Calculated properties

Calculations on Sr3Ru2O7 (I4/mmm) with r2SCAN meta-GGA yield a formation energy per atom of -2.23 eV atom⁻¹.

With r²SCAN+U, we obtain for Mg₂VO₃ (C2/m) a formation energy per atom of -2.74 eV atom⁻¹.

With r2SCAN meta-GGA, we obtain for ScCrGe₂ (Pbam) a formation energy per atom of -0.51 eV atom⁻¹.

With r²SCAN+rVV10, we obtain for wurtz-stannite AgCd₂GaS₄ a formation energy per atom of -0.70 eV atom⁻¹.

Calculations on LiLa₂MoO₆ (P2₁/c) with HSE06 hybrid DFT yield a formation energy per atom of -2.85 eV atom⁻¹.

With DFT (PBEsol), we obtain for YCo2GaC (Cmcm) a formation energy per atom of -0.44 eV atom⁻¹.

Calculations on triclinic Mn₄Al₁₁ (nonmagnetic calculation) with r2SCAN meta-GGA yield a formation energy per atom of -0.17 eV atom⁻¹. As measured, Mn4Al11 (P-1) has a formation enthalpy of -318.1 kJ/mol.

Calculations on AlVO₃ (R-3) with r²SCAN+U yield a formation energy per atom of -2.93 eV atom⁻¹.

With r2SCAN meta-GGA, we obtain for Fe₃Pt (P-6m2) a formation energy per atom of 0.02 eV atom⁻¹.